At the PBEsol level, monoclinic lanthanum diarsenide (P2₁/c, No. 14) shows an enthalpy of formation of -1.07 eV atom⁻¹. According to r2SCAN, the (100) surface of La8Sc8SbAsSe12S8Br2 (P1) has an E_surf of 0.66 J/m^2. At the r2SCAN level, La5ThNbO12 (P1) shows a total magnetic moment per atom of 0.00 μ_B/atom. At the r2SCAN level, a (11-1)-oriented surface of monoclinic GePd₂Si (P2₁/m, No. 11) shows a WF of 4.67 eV. According to HSEsol, orthorhombic CsZn₂AlTe₄ (cesium zinc aluminum telluride) (Ima2, No. 46) has a total magnetic moment per atom of 0.00 μ_B/atom. At the r2SCAN level, trigonal BrC₆S₂Sc₆Ta₃ (P-3m1, No. 164) shows a surface area fraction of the dominant form on the equilibrium crystal shape of 74 %, a formation energy E_f of 5 nm NPs of -1.105 eV atom⁻¹ and an equilibrium crystal shape (ECS) sphericity Ψ of 0.57. According to r2SCANh, Cu14MgHg6In13BS35 (P1) has a theoretical band gap of 0.83 eV. At the r2SCAN+rVV10 level, orthorhombic S₈Se₂Si₅ (Ibam, No. 72) shows a density of 2.46 g cm⁻³, an E_compound − E_competing phases of 14 meV per atom and an atomization energy per atom of 4.28 eV atom⁻¹. At the r2SCAN level, the (011) surface of Li2NH (Pnma) shows an IP of 3.14 eV. At the r2SCAN level, the (100) surface of PbY8In7O24 (P-1) shows an E_surf of 1.26 J/m^2. At the r2SCAN+rVV10 level, monoclinic Ag₂S₃ (silver sulfide) (C2/c, No. 15) shows a shear modulus G of 18 GPa and a tensile modulus of 48 GPa. According to PBEsol ΔSCF, scaled to measurement, orthorhombic CALYO (Pnma, No. 62) (site: Ca) has a predicted lowest Ce³⁺ 4f → 5d excitation energy of 2.65 eV.